Q: What does GGA-PBE give for In<sub>3</sub>Ga<sub>3</sub>Al<sub>2</sub>As<sub>8</sub> (P3m1) (+1.2% biaxial strain parallel to (0001))?
A: The atomic volume is 26.4 Å³ per atom.

Q: What does SevenNet-0 (machine-learned potential) give for double perovskite MoFeBa$_{2}$O$_{6}$ (Fm$\bar{3}$m)?
A: The atomic volume is 14.1 Å³ per atom.
Experimentally, it has a volume of 13.13 Å³/atom (diffraction).

Task: estimate the r2SCANh result for CaSrTi<sub>2</sub>O<sub>6</sub> (Pmm2) (-1.5% biaxial strain parallel to (001)).
Answer: theoretical E<sub>g</sub> 3.43 eV

Task: estimate the r2SCAN meta-GGA result for CdZnTe2 (P3m1) (+2% biaxial strain in the (0001) plane).
Answer: atomic volume 32.7 Å³ per atom